First-principles data

cubic ordered Mg0.75Cd0.25Te (P-43m) was studied in HSE, where its calculated electronic band gap equals 2.7 eV. In experiments on Mg0.75Cd0.25Te (alloy, F-43m), the band gap is 2.8 eV (film).
Within PET-MAD-S 1.6 (machine-learned potential), tetragonal ScAu3Al2 (P4/mmm) is found to have an enthalpy of formation of -0.5 eV/atom.
Within MACE-MPA-0 (machine-learned potential), rhombohedral MgLa2HfO6 (R-3) is found to have an enthalpy of formation of -3.5 eV/atom.
Within r²SCAN+D3(BJ), rhombohedral MgAcSnBr (R-3m) is found to have a lowest optical phonon frequency at Γ (imaginary shown as negative) of 35.50 1/cm.
Rb2NaAlH6 (Fm-3m) was studied in LAK, where its hole eff. mass (directional harmonic avg.) equals 1.118 m_0.
Tl4SbPBi2 (I-4) (on the lattice of In4SbPBi2) was studied in r²SCAN (remark: without LO-TO splitting), where its ω_max(Γ) equals 280 1/cm.
orthorhombic strontium peroxide (Cmcm) (-3% [100] uniaxial strain) was studied in GAM, where its calculated electronic band gap equals 2.4 eV.
V2Pd8NiRu (C2/m) was studied in HISS, where its density of states within about 0.4 eV of the Fermi energy equals 0.610 states/eV per atom.